1. GeGaSbTe4, In substituting for Ge in a sheet, 1 in 4: DFT-PBEsol DOS within ~0.4 eV of EF 0.375 states/eV per atom
2. thorite (thorium silicate), (110) slab, film 10.1 angstroms in thickness: r2SCAN+SOC computed bandgap energy 4.71 eV
3. β-silicon carbide(110) slab, H-passivated thin film, t = 4.6 Å: optB88-vdW (remark: doubtful: it includes the strain energy of another functional's geometry) surface formation energy with respect to the bulk and H₂ molecules 0.034 J m⁻²
4. Ga₄AlAs₅(010) slab (#8), film 8.2 angstroms in thickness: DFT-PBE VBM depth below vacuum 5.06 eV
5. Sn₄S₇Se (#8), two-dimensional crystal, 1-layer-thick film: PBE+D3(BJ) heat of formation -0.43 eV atom⁻¹
6. Ag₃Cd (#194), neutral silver antisite on the cadmium site, Ag-rich case, periodic cell with 24 atoms: DFT (LDA) (remark: doubtful: it includes the strain energy of another functional's geometry) formation energy E_f 0.17 eV
7. FeNi3B4 (Amm2), (010) surface, 7.1 Å film: DFT-PBE electron work function 4.70 eV
8. SnSi₂CGe₂ (#44): PET-OMAD-S (machine-learned potential) heat of formation 0.18 eV atom⁻¹
9. AuCu₅(001) slab (#10), film 12.8 angstroms in thickness: DFT-PBE specific surface energy 1.43 J m⁻²
10. MgZnO₂, thin film exposing the (010) face, ~11 Å thick ({10-10} of the parent hexagonal lattice), outermost Mg replaced by Sn: MS2 EA 3.50 eV
11. HfZr2N2 (P2/m): PET-MAD-S 1.6 (machine-learned potential) volume per atom 14.4 Å3/atom
12. hexagonal indium nitride: DFT-r2SCAN volume per atom 15.6 Å3/atom; vs experiment: volume = 15.39 Å³/atom (diffraction)
13. Ti2STe2Se, sheet: HSEsol electron work function 4.91 eV
14. AgCuIn₄ (#97), neutral indium antisite on the copper site, 24-atom supercell, elemental reference states: SevenNet-l3i5 (machine-learned potential) formation energy E_f 0.25 eV
15. L12 Fe₃Pt(111) slab, film 8.5 angstroms in thickness: DFT-PBE computed bandgap energy 0.00 eV
16. Sr₃Ca₂O₅ (#12): rigid-ion Morse (force field) bulk modulus 89 GPa